TiCu3 in P4/mmm; BEEF-vdW; lowest optical phonon frequency at Γ (imaginary shown as negative): 127.8 1/cm
Cd1 Sb2 in I4_122, +1.5% biaxial strain in (110), no Poisson relaxation; DFT-r2SCAN; lowest optical phonon frequency at Γ (imaginary shown as negative): 38.67 1/cm
La1 Si1 Zn1 in P-6m2, +3% isotropic strain within the (0001) plane; DFT-r2SCAN; lowest optical phonon frequency at Γ (imaginary shown as negative): 104.7 1/cm
Al2 Au1 Ti1 in P4/mmm; SevenNet-0 (machine-learned potential); lowest optical phonon frequency at Γ (imaginary shown as negative): 92.71 1/cm
MoNi in P21/m; PET-OMat-S (machine-learned potential); lowest optical phonon frequency at Γ (imaginary shown as negative): 125.5 1/cm
Ag1 S6 Sb3 in P-1, in the unit cell of AgBi3S6; DFT-PBEsol (remark: doubtful: differences from other cells or methods may come from unequal k-meshes, smearings or other settings); lowest optical phonon frequency at Γ (imaginary shown as negative): -27.83 1/cm
CaPdAl6 in P4/mmm, -1.6% biaxial strain in the (001) plane; SG4; lowest optical phonon frequency at Γ (imaginary shown as negative): 106.9 1/cm
BaBiO2Br in I4mm; r2SCAN+D3(BJ); lowest optical phonon frequency at Γ (imaginary shown as negative): 68.00 1/cm; ε_∞ (isotropic average): 4.668; n_avg (long-wavelength limit, mean over directions): 2.160; extraordinary minus ordinary refractive index: -0.216
C3 Si5 in R3m; non-SCC DFTB (tight binding) (remark: doubtful: it relaxed to a cell whose proportions differ from the given one's by over 8%); lowest optical phonon frequency at Γ (imaginary shown as negative): 119.7 1/cm
calcium dicarbide-II; DFT-PBEsol; lowest optical phonon frequency at Γ (imaginary shown as negative): 88.39 1/cm
rhombohedral elemental selenium in R-3, under 8 GPa pressure; rVV10; lowest optical phonon frequency at Γ (imaginary shown as negative): 99.89 1/cm
Cs2CaGeCl6 in Fm-3m; DFT-HSE06; lowest optical phonon frequency at Γ (imaginary shown as negative): 13.46 1/cm
Bi2 Mg2 Sr1 in I4/mmm; DFT-PBEsol; lowest optical phonon frequency at Γ (imaginary shown as negative): 56.69 1/cm
In2Te5 in C2/m, +0.75% uniaxial strain along [010]; r2SCAN+D3(BJ); lowest optical phonon frequency at Γ (imaginary shown as negative): 28.84 1/cm
Al2 Ga1 N4 Sc1 in P-42m; WC; lowest optical phonon frequency at Γ (imaginary shown as negative): 205.7 1/cm
Cu1 Ga2 S4 in I-4; MACE-MPA-0 (machine-learned potential); lowest optical phonon frequency at Γ (imaginary shown as negative): 96.15 1/cm
Zn5Pb in R32, on the lattice of Ni5Pb; DFT-r2SCAN; lowest optical phonon frequency at Γ (imaginary shown as negative): -27.91 1/cm
ReSeS in P2/m; r2SCAN+rVV10; lowest optical phonon frequency at Γ (imaginary shown as negative): 17.34 1/cm
RbNa2H3 in Immm; MACE-MPA-0 (machine-learned potential); lowest optical phonon frequency at Γ (imaginary shown as negative): 73.31 1/cm
Al1 As2 B2 Sb1 in Imm2; DFT-PBEsol; lowest optical phonon frequency at Γ (imaginary shown as negative): 76.80 1/cm
chi-WCo3; DFT-PBEsol; lowest optical phonon frequency at Γ (imaginary shown as negative): 111.0 1/cm
Hg3 Mg1 S3 Se1 in R3m; DFT-PBEsol; lowest optical phonon frequency at Γ (imaginary shown as negative): 20.37 1/cm; isotropic average of the lattice thermal conductivity tensor at 300 K: 1.336 W m-1 K-1; lattice thermal conductivity perpendicular to the c axis at 300 K: 1.747 W m-1 K-1; mean κ_lat of the monoisotopic crystal at T = 300 K: 1.354 W m-1 K-1
Ag1 Cu2 Pd3 in P-3m1, +1.2% shear, axes [11-20] and [0001]; DFT-r2SCAN; lowest optical phonon frequency at Γ (imaginary shown as negative): 47.84 1/cm
Ag1 B1 Se2 in I-42d; PET-MAD-S 1.6 (machine-learned potential); lowest optical phonon frequency at Γ (imaginary shown as negative): 26.46 1/cm
Al1 La2 Te1 in Cmcm, in the unit cell of La2InTe; DFT-r2SCAN; lowest optical phonon frequency at Γ (imaginary shown as negative): 40.39 1/cm
antifluorite dilithium oxide, uniaxial strain ∥ [001]: +4.5%; DFT-PBEsol; lowest optical phonon frequency at Γ (imaginary shown as negative): 409.8 1/cm; ε_∞ (isotropic average): 2.960; n_avg (long-wavelength limit, mean over directions): 1.720; extraordinary minus ordinary refractive index: -0.005 [experiment: unstrained Li2O (Fm-3m): electronic permittivity = 2.68 (infrared reflectivity), refractive index = 1.644 (at 589.3 nm, 293 K)]
Sn3P4 in P-43m; DFT-PBEsol; lowest optical phonon frequency at Γ (imaginary shown as negative): 72.01 1/cm
Mg1 Pd3 Sc2 in P4/mmm; MACE-MPA-0 (machine-learned potential); lowest optical phonon frequency at Γ (imaginary shown as negative): 77.19 1/cm
Au2 Bi1 Ni3 in P-6m2; DFT-PBEsol; lowest optical phonon frequency at Γ (imaginary shown as negative): 28.01 1/cm
Ir1 V5 in Cmmm; SevenNet-0 (machine-learned potential); lowest optical phonon frequency at Γ (imaginary shown as negative): 79.98 1/cm
Al3 Mo2 Ni1 in R-3m; DFT-PBEsol; lowest optical phonon frequency at Γ (imaginary shown as negative): 132.7 1/cm
SiS2 in P3221; HISS; lowest optical phonon frequency at Γ (imaginary shown as negative): 63.92 1/cm